How well do first-principles methods describe C14H6S4 (C2/c)?

Volume
- experiment: 12.58 Å³/atom (298 K, diffraction)
- calculated, r²SCAN+rVV10: 12.1 Å³/atom